Computed values

| Crystal | Space group | System | Method | Average volume per atom [Å^3/atom] | experiment |
|---|---|---|---|---|---|
| monoclinic NiMnFe2B4 | Pm | superlattice period 1 + 1 | SevenNet-0 (machine-learned potential) | 8 | - |
| orthorhombic GaCuSeS | I212121 | superlattice period 1 + 1 | PET-OMAD-S (machine-learned potential) | 20 | - |
| trigonal Sn2SiGeC4 | P3m1 | superlattice period 3 + 3 | GGA-PBE | 14 | - |
| monoclinic SnPdTe2 | P21/m | - | GGA-PBEsol | 27 | - |
| monoclinic PdNiSi2 | P21/m | - | GGA-PBE | 14 | - |
| trigonal WMoTi2Se2S2 | P3m1 | superlattice period 2 + 2 | GGA-PBE | 16 | - |
| Fe2CoPt3Rh2 | Pmm2 | - | GGA-PBE | 14 | - |
| tetragonal LiSbS2 | P4/mmm | - | r²SCAN | 20 | - |
| trigonal SnGeTe2 | P3m1 | superlattice period 3 + 3 | PET-OMat-S (machine-learned potential) | 31 | - |
| TiN | P63/mmc | - | PET-OMat-S (machine-learned potential) | 10 | TiN (Fm-3m): volume 9.51 Å³/atom (diffraction) |
| tetragonal Zn4Ni3Mn | P4/mmm | - | MACE-MPA-0 (machine-learned potential) | 12 | - |
| trigonal AlScB2N4 | P3m1 | superlattice period 2 + 2 | GGA-PBEsol | 9 | - |
| MnP-type platinum silicide | - | - | GGA-PBEsol | 15 | volume 14.95 Å³/atom (diffraction) |
| La4BiSbO4 | P4/mmm | 1 + 1 superlattice | GGA-PBEsol | 23 | - |
| tetragonal Sn2Co4VTi | P4/mmm | superlattice period 1 + 1 | PET-OMat-S (machine-learned potential) | 14 | - |
| tetragonal Ga2InAlSb4 | P-4m2 | superlattice period 2 + 2 | PET-OMat-S (machine-learned potential) | 32 | - |
| orthorhombic AlGaIn2Sb2As2 | Pmm2 | superlattice period 2 + 2 | PET-MAD-S 1.6 (machine-learned potential) | 29 | - |
| trigonal WMoN2 | P-3m1 | superlattice period 1 + 1 | PW91 | 10 | - |
| tetragonal YAgTe2 | I-42d | - | DFT-LDA | 34 | - |
| monoclinic PdCuAu | P2/c | superlattice period 2 + 2 | GGA-PBEsol | 15 | - |
| tetragonal GaAlP2 | P-4m2 | superlattice period 4 + 4 | GFN1-xTB (tight binding) | 22 | - |
| tetragonal In2PAs | P-4m2 | - | PET-OMAD-S (machine-learned potential) | 27 | - |
| Nb2AsP | Imm2 | - | PET-OMat-S (machine-learned potential) | 17 | - |
| orthorhombic CoNi6Mn | Amm2 | - | MEAM (force field) | 11 | - |
| monoclinic Mn2S2TeSe | P2/m | superlattice period 2 + 2 | rev-vdW-DF2 | 20 | - |
| MnP | Pnma | - | GGA-PBEsol | 11 | volume 12.34 Å³/atom (diffraction) |
| MgCdZn2O4 | Pm | 1 + 1 superlattice | SevenNet-l3i5 (machine-learned potential) | 13 | - |
| tetragonal Zn4S2TeSe | P-4m2 | superlattice period 1 + 1 | Stillinger-Weber (force field) | 23 | - |
| Ni2MnFe | P-6m2 | 4 + 4 superlattice | SevenNet-l3i5 (machine-learned potential) | 11 | - |
| CsSnI2Br perovskite | P4/mmm | - | r²SCAN | 46 | - |
| rhombohedral Mo2TeSSe2 | R3m | superlattice period 2 + 2 | optB88-vdW | 22 | - |
| orthorhombic ZnCdO2 | Pmc21 | - | SevenNet-l3i5 (machine-learned potential) | 15 | - |